Computed values

Li3O4Sb (space group I4/mmm, #139) by DFT (PBEsol) → compression modulus 93 GPa
MoP2 (space group Pa-3, #205) by MACE-MPA-0 (machine-learned potential) → compression modulus 121 GPa; vs observed: MoP2 (Cmc21): bulk modulus = 238 GPa (equation-of-state fit to compression data)
NaO5PTi (space group C2/c, #15) by SevenNet-0+D3(BJ) (machine-learned potential) → compression modulus 94 GPa
Co5Ni4Ta2W (space group Pmm2, #25) by SevenNet-l3i5 (machine-learned potential) → compression modulus 240 GPa
Co3Fe2Ni2Pd (space group Cmmm, #65) by EAM (force field) → compression modulus 155 GPa
CLaOs2Zn2 (space group P4/mmm, #123) by HSE12 → compression modulus 177 GPa
NiAg2Sn4 (space group C2/m) by DFT (PBEsol) → compression modulus 83 GPa
Al3CuP2S2 (space group P-4m2, #115) by HSE06 hybrid DFT → compression modulus 85 GPa
C14H4Te12 (space group P21, #4) by PET-OMat-S+D3(BJ) (machine-learned potential) → compression modulus 13 GPa
B2PbSe6Sr (space group R-3, #148) by MACE-MPA-0 (machine-learned potential) → compression modulus 28 GPa
AlPd6Ta (space group P4/mmm, #123) by EAM (force field) → compression modulus 150 GPa
GaMoZr4 (space group P4/mcc, #124) by r2SCAN meta-GGA → compression modulus 118 GPa
rock-salt CdO, lattice fixed to that of CaO by r2SCAN meta-GGA → compression modulus 115 GPa; vs observed: CdO (Fm-3m): bulk modulus = 147 GPa (powder, high-pressure X-ray diffraction)
Ag6CrPd2 (space group C2/m, #12) by MACE-MPA-0 (machine-learned potential) → compression modulus 99 GPa
vacancy-ordered double perovskite Cl6Cs2Te (space group Fm-3m, #225) by DFT (PBEsol) → compression modulus 11 GPa
Cr2Rh3 (space group I4/mmm, #139) by MACE-MPA-0 (machine-learned potential) → compression modulus 198 GPa
AlTi5Zn2 (space group I4/mmm, #139) by PET-MAD-S 1.6 (machine-learned potential) → compression modulus 107 GPa
Cu2Gd2In (space group P4/mbm, #127) by MACE-MPA-0 (machine-learned potential) → compression modulus 69 GPa
AlInMgTe4 (space group I-4, #82) by r2SCAN meta-GGA → compression modulus 27 GPa
Ga3In2P2Sb3 (space group R3m, #160) by PET-MAD-S 1.6 (machine-learned potential) → compression modulus 53 GPa
CoGa2Hf (space group Cmcm, #63) by r2SCAN meta-GGA → compression modulus 157 GPa
C4NNb5 (space group R-3m, #166) by PET-OMat-S (machine-learned potential) → compression modulus 280 GPa
Na3SSe3V (space group R3m, #160) by HSE06 hybrid DFT → compression modulus 9 GPa
Ni6Pd2Pt (space group C2/m, #12) by MACE-MPA-0 (machine-learned potential) → compression modulus 196 GPa
AlAsIn4Sb4 (space group R3m, #160) by PET-OMat-S (machine-learned potential) → compression modulus 40 GPa
SrCuGe (space group P63/mmc) by DFT (PBEsol) → compression modulus 59 GPa
Co9Fe2Pd (space group P3m1, #156) by MACE-MPA-0 (machine-learned potential) → compression modulus 171 GPa
Ga2GeO6Zn (space group R3, #146) by DFT (PBEsol) → compression modulus 205 GPa
Ni3PtCu4 (space group P2/m) by MACE-MPA-0 (machine-learned potential) → compression modulus 167 GPa
AlHS (space group P-6m2, #187) by DFT (PBEsol) → compression modulus 108 GPa
CuS2Sc (space group R-3m, #166) by HSE06 hybrid DFT → compression modulus 68 GPa
Ta3Au (space group Cmmm), at 8 GPa by r2SCAN meta-GGA → compression modulus 237 GPa